With vdW-DF3-opt2, we obtain for Ti2InC (No. 194) an a of 3.124 Å and a c of 14.060 Å. In experiments on it, a = 3.13, c = 14.06 Å (MAX phase).

With r²SCAN+rVV10 with independent particles and HSE06's gap, we obtain for α-germanium(II) selenide (No. 62) (using the r2SCAN-rVV10 relaxed structure) (remark: at long wavelengths) a RI of 3.52 and a birefringence of 0.0919. In experiments on it, the refractive index is 4.25 (at 589 nm).

With HSEsol, we obtain for monoclinic gallium monotelluride (No. 12) a theoretical electronic band gap of 1.7 eV. In the lab, GaTe (C2/m) shows a band gap of 1.8 eV (layered, 0 K).

Calculations on iseite (Mn2Mo3O8) with optB88-vdW yield a formation energy from the elements of -2.0 eV/atom.

With G0W0 from r²SCAN, plus r²SCAN's shift by spin-orbit coupling, we obtain for defect chalcopyrite cadmium gallium sulfide (at the r²SCAN equilibrium geometry) a theoretical smallest direct gap of 3.69 eV. Experimentally, it has a smallest direct gap of 3.25 eV (thiogallate, 300 K, forbidden transition, optical).

With HSE06+D3, we obtain for C1b MnNiSb a theoretical electronic band gap of 0.0 eV. Experimentally, it has a band gap of 0 eV (C1_b half-Heusler, metallic, no gap).

Calculations on β-pyrochlore RbOs2O6 with HSE06+D3 yield an average volume per atom of 14 Å^3/atom. Measurements on RbOs2O6 (Fd-3m) find a volume of 14.34 Å³/atom (2 K, diffraction).

Calculations on Ti2GaN MAX phase with BEEF-vdW yield an average volume per atom of 13 Å^3/atom.

Calculations on Ba3ThSe7 (No. 44) with HSEsol yield an average volume per atom of 31 Å^3/atom.

Calculations on CoF2 (P42/mnm) with vdW-DF2 yield an average volume per atom of 12 Å^3/atom. Measurements on it find a volume of 11.69 Å³/atom (diffraction).

Calculations on double perovskite barium magnesium tungstate with B3LYP (remark: the highest of several) yield a LO(Γ) frequency of 689 cm-1.

With rVV10, we obtain for cubic Laves phase HfZn2 an a of 7.371 Å. Measurements on it find a = 7.32 Å (diffraction).